DFT results

rev-vdW-DF2 run on GdRh2Si2 (I4/mmm) finished: m_spin(Gd) = 7.00 μB
revPBE run on scheelite-type gadolinium lithium fluoride finished: m_spin(Gd) = 6.84 μB
r2SCAN0 run on CsGdCdSe3 (Cmcm) finished: m_spin(Gd) = 7.04 μB
BEEF-vdW run on orthorhombic Ba2GdInTe5 (Cmc21, #36) finished: m_spin(Gd) = 6.90 μB
r2SCAN0 run on cubic GdB6 (gadolinium hexaboride) (Pm-3m, #221) finished: m_spin(Gd) = 7.10 μB [expt.: ordered moment 6.9 μB (for Gd, by neutron diffraction)]
GGA-PBEsol run on orthorhombic GdNi (Cmcm, #63) finished: m_spin(Gd) = 6.96 μB, m_spin(Ni) = 0.03 μB [expt.: ordered moment 0.11 μB (orthorhombic CrB type, for Ni, 25 K, Ni L2)]
LAK run on monoclinic K3GdF6 (P21/c, #14) finished: m_spin(Gd) = 6.89 μB
GGA-PBEsol run on cubic GdIn3 (Pm-3m, #221) finished: m_spin(Gd) = 7.00 μB
HSE06+D3 run on GdPd (Cmcm) finished: m_spin(Gd) = 7.10 μB
LAK run on GdN (Fm-3m) finished: m_spin(Gd) = 6.97 μB [expt.: GdN (Fm-3m): ordered moment 7 μB (film, 79.4 nm, for Gd, SQUID saturation magnetisation)]
HSEsol run on C-type gadolinium(III) oxide finished: m_spin(Gd) = 6.87 μB
optB86b-vdW run on hexagonal Gd5Si3 (P63/mcm, #193) finished: m_spin(Gd) = 7.11 μB
r2SCAN+D3 run on green phase Gd-211 finished: m_spin(Gd) = 6.86 μB, m_spin(Cu) = 0.62 μB
vdW-DF3-opt2 run on monoclinic GdCd4O(BO3)3 (Cm, #8) finished: m_spin(Gd) = 6.78 μB
HSE06 run on α-gadolinium dicarbide finished: m_spin(Gd) = 6.96 μB
r2SCAN+D4 run on orthorhombic GdPt (Pnma, #62) finished: m_spin(Gd) = 7.08 μB
PBE+D3 run on orthorhombic Ba3Gd2P4S16 (Pbcn, #60) finished: m_spin(Gd) = 6.89 μB